Zn3Si8N10 (space group P21/m) by HSE06 -> calculated direct gap Eg^dir 2.00 eV
Ba9Bi2Te6 (barium bismuth telluride) (space group Cmcm) by HSE06 -> calculated direct gap Eg^dir 1.23 eV, calculated fundamental gap including spin–orbit effects 0.97 eV
CaMgTe2 (calcium magnesium telluride) (space group R-3m) by r2SCAN+rVV10 -> cell volume per atom 28.9 Å³/atom
GeO2 (space group P63/mmc) by HSE06+D3 -> ΔHf -0.94 eV per atom [experiment: GeO2 (phase not stated): formation enthalpy = -128.1 kcal/mol, or -1.852 eV/atom (298 K, apparently amorphous form, combustion calorimetry)]
L10 PtZn (space group P4/mmm), (100) facet by r2SCAN -> workfunction 4.34 eV
Sr2BiRuO6 (space group C2/m) by r2SCAN -> flatness of the Wulff polyhedron 1.03, average surface energy of the equilibrium crystal shape 0.75 J m⁻², formation energy E_f of 5 nm NPs -1.940 eV per atom
K3SiPo3 (space group C2/c) by r2SCAN+rVV10 -> ΔHf -0.78 eV per atom
CoNiGe (cobalt nickel germanide) (space group P63/mmc) by r2SCAN -> cell volume per atom 11.5 Å³/atom
Tl2MoO6 (thallium molybdenum oxide) (space group P321) by r2SCAN -> cell volume per atom 13.2 Å³/atom
LiSrYMg3N4 (space group P3m1) by r2SCAN -> magnetic moment per atom 0.00 μB/atom
Mg14Rh6IrCu21 intermetallic (space group P-1) by r2SCAN -> cell volume per atom 14.5 Å³/atom
BeGeAsP (space group Cc), B on Ge's site by a hydrogen-like model (on r2SCAN's band mass) (remark: a hydrogen-like estimate) -> deepest defect level measured from the nearest band edge 0.04 eV, B acceptor level above the valence band maximum 0.04 eV
Mg3SnO2(PO4)2 (space group P21/c) by HSE06 -> calculated direct gap Eg^dir 5.72 eV, calculated fundamental gap including spin–orbit effects 5.62 eV
CuGeO3 (space group P21/m) by r2SCAN+U+rVV10 -> bulk modulus B 79 GPa [experiment: CuGeO3 (Pmma): bulk modulus = 40 GPa]
Ta25InTe6Se4 (space group P4) by a learned potential, on a structure that the potential relaxed and DFT didn't -> equilibrium volume V0 from ML force field relaxation only (no DFT relaxation) 21.19 Å³/atom, E_f (MLIP energy and geometry, not DFT-relaxed) -0.284 eV per atom, energy relative to competing phases from a machine-learning potential, on a geometry optimized with the potential but not with DFT 43 meV atom⁻¹
ordered Ba0.5Sr0.5ZrO3 (space group Pmc21) by r2SCAN -> magnetic moment per atom 0.00 μB/atom
Mn2TiO6 (manganese titanium oxide) (space group P42/mnm) by r2SCAN -> ΔHf -2.43 eV per atom
Cu6PtO8 (copper platinum oxide) (space group Immm) by r2SCAN -> site magnetic moment (max.) 0.57 μB, magnetisation μ0M 0.00 T, abs(P(EF)) 87 %
MgV2O4 (magnesium vanadium oxide) (space group I41/amd), (110) facet by r2SCAN -> surface energy γ 1.48 J m⁻²
Ta5W17GeAs (space group I4mm) by r2SCAN -> cell volume per atom 16.6 Å³/atom
Pb6S5 (space group C2/m), (021) surface by r2SCAN+rVV10 -> surface energy γ 0.43 J m⁻²
RbY2ThO2N2 (space group R-3m) by r2SCAN+rVV10 -> magnetic moment per atom 0.00 μB/atom
SrCu2Si2 (strontium copper silicide) (space group I4/mmm) by r2SCAN -> ρ 5.21 g/cm³, energy above the convex hull of competing phases 16 meV atom⁻¹, cohesion energy 4.16 eV per atom, density of states at the Fermi level 0.31 per eV per atom
Ta2SbSe2 (space group P21/m), (10-1) facet by r2SCAN (remark: on (10−1), next to Sb and Ta) -> activation barrier Ea for dissociative adsorption of H2(g) calculated with the r2SCAN functional 0.82 eV, r2SCAN activation energy for dissociation of adsorbed H2 0.97 eV, r2SCAN saddle-point energy for H2 dissociation 0.82 eV
ScTiRu4AlSi (space group P4/mmm) by r2SCAN -> vF (rms) 3.48 10⁵ m/s, ωp,a 4.34 eV, b-axis plasma energy ħω_p 4.34 eV, c-axis plasma frequency 4.28 eV
K2O2 (potassium oxide) (space group P-62m) by r2SCAN -> average surface energy of the equilibrium crystal shape 0.42 J m⁻², surface area fraction of the dominant form on the equilibrium crystal shape 56 %, flatness of the Wulff polyhedron 1, elongation of the Wulff polyhedron 1.04, Wulff crystal sphericity 0.93, formation energy E_f of 5 nm NPs -1.094 eV per atom
BiHfS3Cl (space group Pnma) by r2SCAN+rVV10 -> magnetic moment per atom 0.00 μB/atom
Ca2Zr3O8 (calcium zirconium oxide) (space group C2/m), (100) facet by the study of adsorption in HSE06+D4 (starting from r2SCAN's structures) -> adsorption energy ΔE_F calculated with HSE06+D4 1.93 eV
Ni2B (nickel boride) (space group I4/mcm) by r2SCAN -> bulk modulus B 277 GPa [experiment: bulk modulus = 236.8 GPa (powder, high-pressure X-ray diffraction)]
CuAlO2 (copper aluminum oxide) (space group I-4m2) by HSE06 -> calculated direct gap Eg^dir 4.45 eV
Mn2Pd (space group Immm), double counting: fixed, kelvin: 1000 by r2SCAN+DMFT at 1000 K with a fixed double counting -> DMFT magnetic-ion character of the band-edge states (lesser of the two edge values, 0 if there is no gap or a broad band defines it) 0.00 %
ordered Mg0.5Zn0.5BeSe1.5S0.5 (space group Pm) by r2SCAN+rVV10 -> calculated energy gap 3.19 eV